Computed values

With PBE, we obtain for monoclinic Cu2Ag5In3 (Pm, No. 6) (under an applied pressure of 6 GPa) a lattice constant a of 6.584 Å, a lattice constant b of 3.003 Å, a lattice constant c of 9.222 Å, a density of 9.416 g/cm³, a mean distance to the nearest neighbour of 2.713 Å and a shortest distance from Cu to its first shell of neighbours of 2.635 Å. Calculations on trigonal Zr2HfCN2 (P3m1, No. 156) with vdW-DF-cx yield a density of states within about 0.2 eV of the Fermi level of 0.286 states/eV per atom. With SCAN, we obtain for tetragonal barium aluminum tantalate (Ba2AlTaO6) (P4/mmm, No. 123) (remark: doubtful) an electron effective mass of 0.43 m_e. With PBEsol, we obtain for orthorhombic Ni3Au (Imm2, No. 44) (+1.5% biaxial (010) strain at constant perpendicular cell length) a mean distance to the nearest neighbour of 2.506 Å, a shortest distance from Au to its first shell of neighbours of 2.574 Å and a longest distance from Au to its first shell of neighbours of 2.707 Å. Calculations on monoclinic In2GaYN4 (Pm, No. 6) (uniaxial strain ∥ [001]: +2%, transverse dimensions constant) with r2SCAN yield an energy relative to the unstrained cell of 4.104 meV/atom and a uniaxial stress, positive in tension of 4.564 GPa. With PBE+U, we obtain for Fe2Nb2O7 (Ima2) a formation energy of -2.42 eV/atom. With PBE, we obtain for monoclinic Ir3Al4 (C2/m, No. 12) a density of states within about 0.2 eV of the Fermi level of 0.436 states/eV per atom. With PBE+D3(BJ), we obtain for rhombohedral ScB5N6 (R32, No. 155) (under an applied pressure of 0.5 GPa) a calculated smallest direct gap of 2.481 eV. Calculations on 4H-silicon carbide (+0.8% uniaxial strain parallel to [1-100]) with non-SCC DFTB (tight binding) (remark: without LO-TO splitting) yield a highest zone-center phonon of 795 cm-1. Measurements on unstrained SiC (3-layer polytype, F-43m) find a highest zone-centre phonon of 795 cm⁻¹ (Raman). With PBE+D3(BJ), we obtain for monoclinic ordered SnSe1.25Te0.75 (Cm, No. 8) a volume of 28.7 Å³/atom. Calculations on monoclinic ordered PdSe0.5S1.5 (Pc, No. 7) (+1.6% biaxial (001) strain at constant perpendicular cell length) with rev-vdW-DF2 yield a mean distance to the nearest neighbour of 2.244 Å, a shortest distance from S to its first shell of neighbours of 2.107 Å and a longest distance from S to its first shell of neighbours of 2.359 Å. With BLYP, we obtain for MgNiCr4O8 (F-43m) a magnetic moment of 0.94 μB/atom. Calculations on rhombohedral GaSc3O6 (R3, No. 146) with MS2 (remark: doubtful: it includes the strain energy of another functional's geometry) yield a formation energy of -3.18 eV/atom. With MACE-MPA-0 (machine-learned potential), we obtain for tetragonal Sr3SnTi2O9 (P4/mmm, No. 123) (remark: without LO-TO splitting) a highest zone-center phonon of 751 cm-1. With mBJ, we obtain for MgLaAlO4 (I4mm) an electron effective mass of 0.65 m_e. With r2SCAN, we obtain for trigonal ordered Sn0.25Si0.75 (P3m1, No. 156) ((0001) plane strained biaxially by -1.6%) an energy relative to the unstrained cell of 7.191 meV/atom and a mean in-plane stress, positive in tension of -3.120 GPa. With HSE03, we obtain for Al2ZrO5 (Cmcm) a calculated smallest direct gap of 6.371 eV. Calculations on SrHfCu8Ge2 (Cmmm) (-2.4% biaxial strain in the (010) plane, other dimensions held) with PBEsol yield a density of states within about 0.4 eV of the Fermi level of 0.407 states/eV per atom and a mean in-plane stress, positive in tension of -8.239 GPa. Calculations on cubic MoMn3Cu2C (Fd-3m, No. 227) with PBE yield a lattice constant a of 11.00 Å. With PBE+D3(BJ), we obtain for GaBP2 (P3m1) (+1.6% biaxial strain in the (0001) plane, other dimensions held) a hole mass (harmonic mean over directions) of 0.319 m_e, an energy relative to the unstrained cell of 5.893 meV/atom and a mean in-plane stress, positive in tension of 3.797 GPa. Calculations on tetragonal ordered In0.5Al0.5P (P-4m2, No. 115) (+0.8% uniaxial strain parallel to [001]) with HSE06@PBE yield a calculated smallest direct gap of 2.513 eV. In the lab, In0.5Al0.5P (alloy, F-43m) shows a smallest direct gap of 2.69 eV (film, 5 K). With PBEsol, we obtain for rhombohedral InAlO3 (R3m, No. 160) a lowest optical phonon at the zone centre (negative if imaginary) of 179.9 cm⁻¹, a mean electronic relative permittivity of 4.011, a long-wavelength refractive index (mean over directions) of 2.003 and a birefringence (extraordinary less ordinary index) of -0.068. With PBE, we obtain for cubic KMoIn2F6 (Fm-3m, No. 225) a volume of 19.4 Å³/atom. Calculations on a free-standing 2D crystal of ordered Bi2Te1.5Se1.5 with PBE0@PBE yield an electron affinity of 4.36 eV. With PBEsol, we obtain for trigonal GaBNAs (P3m1, No. 156) a formation energy of -0.29 eV/atom. With PBEsol, we obtain for defect chalcopyrite cadmium gallium telluride a lattice constant a of 6.103 Å, a lattice constant c of 11.79 Å, a density of 5.763 g/cm³, a mean distance to the nearest neighbour of 2.659 Å, a shortest distance from Cd to its first shell of neighbours of 2.811 Å and a longest distance from Cd to its first shell of neighbours of 2.811 Å. In experiments on it, a = 6.093, c = 11.81 Å (defect chalcopyrite, 298 K) and the density is 5.77 g/cm³ (defect chalcopyrite). Calculations on monoclinic Sc4Ir7Co (C2/m, No. 12) with PBEsol yield a calculated band gap of 0.00 eV. Calculations on cubic Cs2LiMnC6N6 (Fm-3m, No. 225) with PBE yield a lattice constant a of 10.72 Å, a density of 2.608 g/cm³, a mean distance to the nearest neighbour of 1.622 Å, a shortest distance from N to its first shell of neighbours of 1.177 Å and a longest distance from N to its first shell of neighbours of 1.177 Å. In the lab, it shows a = 10.667 Å (diffraction). Calculations on monoclinic ordered Hf0.5Ti0.5Si (P21/m, No. 11) (+1.6% biaxial (001) strain at constant perpendicular cell length) with LDA yield a density of states within about 0.2 eV of the Fermi level of 0.284 states/eV per atom. Calculations on tetragonal La2ScTiO6 (I4/m, No. 87) with PW91 (remark: doubtful: it includes the strain energy of another functional's geometry) yield a formation energy of -3.43 eV/atom. With PBEsol, we obtain for tetragonal RbCs3BrICl2 (P4/mmm, No. 123) a formation energy of -1.85 eV/atom. Calculations on trigonal SnSi2CGe2 (P3m1, No. 156) (under an applied pressure of 4 GPa) with LDA (VWN) yield a density of states within about 0.2 eV of the Fermi level of 0.284 states/eV per atom.